Calculated properties

DFT (PBE) run on tetragonal In3P2As in I-4m2 finished: elastic constant C13 = 40.24 GPa, elastic constant C33 = 77.17 GPa, elastic constant C44 = 35.97 GPa, Poisson's ratio (Hill average) = 0.279, Vickers hardness (empirical estimate) = 4.152 GPa, longitudinal speed of sound in a polycrystal = 4.318 km/s
DFT-LDA run on LiTlZn2H6 in P4/mmm, at 5 GPa finished: density of states within about 0.2 eV of the Fermi level = 0.079 states/eV per atom
PBEsol+D3(BJ) run on NaAlH4 in I41/a (remark: without LO-TO splitting) finished: highest zone-center phonon = 1773 cm-1 [lab value: highest zone-centre phonon 1762 cm⁻¹ (Raman)]
revPBE run on tetragonal Ti4O5 in I4/m, at 3 GPa finished: density of states within about 0.2 eV of the Fermi level = 0.440 states/eV per atom
PET-OMat-S (machine-learned potential) run on tetragonal InAg in P4/mmm, (100) biaxial strain, ε = +1% (remark: without LO-TO splitting) finished: highest zone-center phonon = 114 cm-1
GLLB-SC run on cubic strontium titanate in Pm-3m finished: calculated smallest direct gap = 4.335 eV [lab value: smallest direct gap 3.75 eV (perovskite, ellipsometry)]
DFT (PBEsol) run on orthorhombic GaB3Sb4 in Amm2 finished: volume = 20.4 Å³/atom
r2SCAN meta-GGA run on monoclinic CoIrGeSi in P2_1, [001] axis strained by +2%, remaining dimensions unchanged (remark: doubtful: the average over energy may be far from the value at the Fermi level itself, and can even change the other way) finished: density of states within about 0.2 eV of the Fermi level = 0.331 states/eV per atom